Computed values

r2SCAN+SOC gives Ba2CuN2 (I4/mmm) a volume per atom of 21.3 A^3/atom. GGA-PBEsol predicts that TaTiCu3Ga (Amm2) (remark: doubtful: it relaxed to a cell whose proportions differ from the given one's by over 8%) has a volume per atom of 13.9 A^3/atom. GGA-PBEsol gives In6P5As (C2) a volume per atom of 25.8 A^3/atom. r²SCAN predicts that CaHOF (Pmn2_1) has a volume per atom of 12.1 A^3/atom. BEEF-vdW gives LaPd2Rh2Hg (Imm2) a volume per atom of 19.1 A^3/atom. LDA predicts that InAl5Sb6 (Pm) has a volume per atom of 29.2 A^3/atom. HSE gives Pb6Se5S (P-62m) a volume per atom of 29.3 A^3/atom. r²SCAN predicts that cubic CsCdBr3 has a volume per atom of 34.1 A^3/atom. When CsCdBr3 (Pm-3m) is measured, the volume is 30.28 Å³/atom (diffraction). r²SCAN predicts that YScAlN3 (Cm) has a volume per atom of 11.8 A^3/atom. r²SCAN predicts that KLi2As (R-3m) has a volume per atom of 23.7 A^3/atom. PET-OMat-S (machine-learned potential) predicts that La2Pd6Al (R-3m) has a volume per atom of 19.4 A^3/atom. r²SCAN gives AgPtAu2Al4 (P21) a volume per atom of 16.8 A^3/atom. GGA-PBEsol gives K4CdBi2 (R-3m) a volume per atom of 45.8 A^3/atom. r²SCAN predicts that Au6Cu3Ga2 (P-1) has a volume per atom of 15.7 A^3/atom. r²SCAN gives LaGaAl2O6 (P-1) a volume per atom of 12.3 A^3/atom. PET-OMat-S (machine-learned potential) gives Sr4SbBr5 (C2/m) a volume per atom of 40.2 A^3/atom. r²SCAN gives RbNaHgF6 (P312) a volume per atom of 19.4 A^3/atom. GGA-PBEsol gives Ga4PAs2Sb (P-4m2) a volume per atom of 23.4 A^3/atom. GGA-PBEsol predicts that MnZnGa4O8 (F-43m) has a volume per atom of 10.6 A^3/atom. EAM (force field) gives Co2NiPt3Cu8 (C2) a volume per atom of 11.8 A^3/atom. GGA-PBEsol predicts that PuB12 (Fm-3m) has a volume per atom of 7.8 A^3/atom. MACE-MPA-0 (machine-learned potential) predicts that Y7Pd2Se2 (Imm2) has a volume per atom of 25.8 A^3/atom. r²SCAN predicts that Pd3TeSe3 (Cm) has a volume per atom of 20.8 A^3/atom. HSE gives Rb4Al5In (Imm2) a volume per atom of 33.5 A^3/atom.